Calculations on Nb2MoWFe8 [P3m1] with LDA yield a calculated band gap of 0.0 eV.
Calculations on Sn3ZnO4 [Pmm2, no. 25] (Pmm2-ordered, unlike-pair fraction 35%) with PBE+D3(BJ) yield a calculated band gap of 0.6 eV.
Calculations on Si2GeSb4 [P21/m, no. 11] with r2SCAN+rVV10 yield a calculated band gap of 0.0 eV.
With revPBE, we obtain for ordered Sc0.75Al0.25N [R-3m, no. 166] (uniaxial strain ∥ [11-20]: -1.5%) a calculated band gap of 0.3 eV.
With HSE06, we obtain for ScPb2NbO6 [P4/mmm, no. 123] a calculated band gap of 2.4 eV. Experimentally, ScPb2NbO6 (alloy, Pm-3m) has a band gap of 3.2 eV (optical absorption edge).
With GW (G0W0@LDA), we obtain for InBN2 [P3m1, no. 156] a calculated band gap of 1.6 eV.
Calculations on TlInN2 [P3m1, no. 156] ((10-10) biaxial strain, ε = +1%) with PBEsol yield a calculated band gap of 0.0 eV.
Calculations on PbMg3S4 [R3m, no. 160] (at 3 GPa) with BLYP yield a calculated band gap of 1.5 eV.
Calculations on 14H-SiC with HSEsol yield a calculated band gap of 2.7 eV. In the lab, SiC (4H, P63mc) shows a band gap of 3.27 eV (indirect).
Calculations on ordered Sr0.5Ba0.5F2 [P4/mmm, no. 123] with r2SCAN yield a calculated band gap of 7.1 eV.
Calculations on fluorite MgF2 [Fm-3m] with HSE06 yield a calculated band gap of 8.4 eV. Measurements on MgF2 (P42/mnm) find an optical gap of 11.8 eV (single crystal, approximate one-photon absorption edge).
With HSE06, we obtain for CsAlH4 [I-4m2] a calculated band gap of 5.6 eV.
With GW (G0W0@PBEsol), we obtain for ordered SnZr0.5Ti0.5O3 [P4mm, no. 99] a calculated band gap of 2.9 eV.
With rVV10, we obtain for ordered ZnS0.5Se0.5 [P3m1, no. 156] a calculated band gap of 1.2 eV.
Calculations on ZrGeSi2O8 [C2, no. 5] ((100) biaxial strain, ε = -4.5%) with HSE06@PBE yield a calculated band gap of 6.3 eV.
Calculations on SrCeNiO4 [I4mm, no. 107] with revTPSS yield a calculated band gap of 0.0 eV.
With LDA (VWN), we obtain for NbRhCo2 [P4/mmm, no. 123] a calculated band gap of 0.0 eV.
With PBE, we obtain for Ti5NbC3N3 [P3m1, no. 156] (uniaxial strain ∥ [1-100]: -2%) a calculated band gap of 0.0 eV.
With optB88-vdW, we obtain for K6SbPTe8 [Amm2, no. 38] a calculated band gap of 0.3 eV.
With r2SCAN, we obtain for C15 LuNi2 (uniaxial strain ∥ [001]: -1.6%) a calculated band gap of 0.0 eV.
With LAK, we obtain for ordered PbSn2Se1.5Te1.5 [P2/m, no. 10] ((001) biaxial strain, ε = -2.4%) (remark: doubtful: so small a gap may close between the k-points) a calculated band gap of 0.1 eV.
With PBEsol, we obtain for calcite-type GaBO3 [R-3c] (+1% biaxial strain in the (0001) plane) a calculated band gap of 4.0 eV.
With LDA, we obtain for ZrSnS2Se2 [Pm, no. 6] (+3.6% biaxial (100) strain at constant perpendicular cell length) a calculated band gap of 0.0 eV.
Calculations on Ca2SrTi3O9 [Amm2, no. 38] (uniaxial strain ∥ [100]: -1.5%) with PBEsol yield a calculated band gap of 2.2 eV.
Calculations on zinc-blende AlP [F-43m] (+3% uniaxial strain along [001], other dimensions held) with GW (G0W0@PBE) yield a calculated band gap of 2.3 eV. Experimentally, unstrained AlP (F-43m) has a band gap of 2.45 eV (300 K).
With HSE06@PBE, we obtain for AlTaO4 [P-4m2, no. 115] (at 1.5 GPa) a calculated band gap of 5.1 eV.
Calculations on FeNi2Te4 [Fd-3m, no. 227] with WC yield a calculated band gap of 0.0 eV.
Calculations on PdAu5Sn2 [Pmm2] with PW91 yield a calculated band gap of 0.0 eV.
With PBE0@PBE, we obtain for ordered W0.5Mo0.5O3 [Imma, no. 74] (+1% biaxial (100) strain at constant perpendicular cell length) a calculated band gap of 2.4 eV.
With vdW-DF-cx, we obtain for HfSeTe [P2/m] (-2.4% uniaxial strain along [100]) a calculated band gap of 0.0 eV.
With rev-vdW-DF2, we obtain for a sheet of GeSb2SeTe3 a calculated band gap of 0.7 eV.
With B3PW91, we obtain for Al3SbAs2 [P3m1, no. 156] ((0001) biaxial strain, ε = -3%) a calculated band gap of 1.5 eV.